Simulation summary

| Compound | Space group | Case | Functional | Remark | Result | expt. |
|---|---|---|---|---|---|---|
| rhombohedral K₄AlTaCl₁₂ | #166 | under biaxial strain of +0.8% in the (101̄0) plane | PBEsol | - | calculated E_g 1.3 eV | - |
| NaIF2 | R-3m | - | PBE+SOC | - | calculated direct band gap 2.296 eV | - |
| InGaN2 | R-3m | at 16 GPa | optB88-vdW | - | lowest ω_opt(Γ) (< 0 if imaginary) 148.5 cm^-1 | - |
| In2Al3P2As3 | R3m | at 8 GPa | r²SCAN+D4 | - | mean atomic volume 22 A^3/atom | - |
| orthorhombic FeVO₄ | #71 | - | LAK | - | highest spin moment of any atom 3.858 μB | FeVO4 (P-1): ordered moment 4.51 μB (for Fe, the largest of three sites, along the ellipse's major axis, at 2 K, by neutron diffraction) |
| Al2Sc5N7 | I-4m2 | - | MACE-MPA-0 (machine-learned potential) | - | mean atomic volume 13 A^3/atom | - |
| tetragonal SiZrO₄ | #119 | -3.6% biaxial (001) strain at constant perpendicular cell length | PBE0@PBE | - | calculated direct band gap 5.817 eV | - |
| monoclinic Al₈P₅As₃ | #6 | - | r2SCAN | doubtful | CBM effective mass 0.33 m0 | - |
| orthorhombic Ge₃Si₁₁ | #44 | external pressure of 3 GPa | r²SCAN+rVV10 | - | CBM effective mass 0.28 m0 | - |
| tetragonal Ca₂ZrTiO₆ | #87 | - | r2SCAN | - | calculated E_g 3.4 eV | - |
| vacancy-ordered double perovskite Cs₂SnCl₆ | - | - | PBEsol | - | mean atomic volume 31 A^3/atom | volume 30.78 Å³/atom (diffraction) |
| rhombohedral LaGaO₃ | #167 | constrained to the GdGaO₃ lattice | PBE | without LO-TO splitting | highest-frequency Γ mode without LO–TO splitting 708 cm^-1 | - |
| YPb2TaO6 | P4/mmm | - | SevenNet-0 (machine-learned potential) | - | lowest ω_opt(Γ) (< 0 if imaginary) -269.1 cm^-1 | - |
| 2H-Ge | - | under biaxial strain of -3% in the (0001) plane | Tersoff (force field) | - | energy difference ΔE with respect to the unstrained lattice 24.79 meV atom⁻¹; half-trace of the in-plane stress tensor (compression negative) -6.107 GPa | - |
| trigonal Mg₂BeZn₃Te₆ | #156 | - | PBEsol | - | CBM effective mass 0.12 m0 | - |
| monoclinic Zr₄TiN₅ | #12 | - | PET-OMat-S (machine-learned potential) | - | G_VRH 130.4 GPa; polycrystalline Young's modulus (Hill) 329.7 GPa | - |
| zinc-blende AlAs | F-43m | -1% biaxial strain in the (001) plane | PBE | - | lowest ω_opt(Γ) (< 0 if imaginary) 349.5 cm^-1 | - |
| Na2PtC2 | P-3m1 | - | PBEsol | doubtful: the gap is so narrow that the bands may be inverted | m_h* (harmonic average over directions) 0.529 m0 | - |
| monoclinic Zn₂YNbO₆ | #9 | - | r2SCAN | - | mean atomic volume 13 A^3/atom | - |
| CuAu-ordered GaAlN₂ | - | - | PBE | - | energy difference ΔE with respect to the Cm phase 9.00 meV atom⁻¹ | - |
| orthorhombic Pd₃Zn₃Al₂ | #25 | external pressure of 12 GPa | LDA | - | density of states at the Fermi energy 0.275 states/eV per atom | - |
| Al5PAs4 | R3m | +1% biaxial strain in the (0001) plane, other dimensions held | vdW-DF-cx | - | calculated E_g 1.5 eV | - |
| orthorhombic RhCo₃ | #25 | uniaxially strained by +1.5% along [001] | PBE | - | magnetic moment per atom 1.4 Bohr magnetons per atom | - |
| akimotoite (MgSiO3) | R-3 | - | HSE06@PBE | - | calculated E_g 8.0 eV | MgSiO3 (enstatite, Pbca): band gap 8.8 eV (300 K, normal-incidence specular reflectance) |